Q: What does HSE06 hybrid DFT give for AlSiCN (Pmm2)?
A: The theoretical band gap is 2.28 eV.

Q: What does r2SCAN+rVV10 give for As1 Te3 (P-3)?
A: The theoretical band gap is 0.14 eV.

Q: What does r2SCANh give for Ba2 Ge2 Mg1 (P4/mbm)?
A: The theoretical band gap is 0.00 eV.

Q: What does r2SCAN+rVV10 give for Rb7LiHf22Te48 (P1)?
A: The theoretical band gap is 0.29 eV.

Q: What does HSE06 hybrid DFT give for Hf1 O6 Ti2 (I41/amd)?
A: The theoretical band gap is 3.72 eV.

Q: What does HSE06 hybrid DFT give for inverse spinel cadmium orthostannate (P4122)?
A: The theoretical band gap is 2.15 eV.

Q: What does HSE06 hybrid DFT give for CrTaO4 (chromium tantalate) (I41md)?
A: The theoretical band gap is 4.03 eV.
As measured, CrTaO4 (alloy, P42/mnm) has a band gap of 2.82 eV (UV-vis diffuse reflectance).

Q: What does HSE06 hybrid DFT give for BiP9 (P21/c)?
A: The theoretical band gap is 2.13 eV.

Q: What does HSE06 hybrid DFT give for InGa3(BO3)4 (R32)?
A: The theoretical band gap is 4.46 eV.

Task: estimate the HSE06 hybrid DFT result for Sr2MgFeSi4O12 (I4).
Answer: theoretical band gap 4.32 eV

Task: estimate the HSE06 hybrid DFT result for ordered Sn0.1Ge0.9 (P21).
Answer: theoretical band gap 0.37 eV
In the lab, Sn0.1Ge0.9 (alloy, Fd-3m) shows a smallest direct gap of 0.53 eV (film, 59 nm, 82 K, photovoltage spectroscopy).

Task: estimate the r2SCAN meta-GGA result for Ag1 Mg2 Sc1 Te4 (I-42m).
Answer: theoretical band gap 2.05 eV